vdW-DF-cx gives ordered Mg0.25Zn0.75Te (P3m1) a computed electronic band gap of 1.32 eV. Experiment gives Mg0.25Zn0.75Te (alloy, F-43m) a band gap of 2.4 eV (UV-vis-NIR transmittance).

r²SCAN predicts that Nb2RhCu3Al2 (P3m1) has a computed electronic band gap of 0.00 eV.

GAM predicts that ordered GeMgS1.5Te0.5 (Cm) has a computed electronic band gap of 0.94 eV.

r2SCAN+rVV10 predicts that Ge3Sb2Se2Te4 (R3m) (remark: doubtful: the gap is so narrow that the bands may be crossed or inverted) has a computed electronic band gap of 0.10 eV.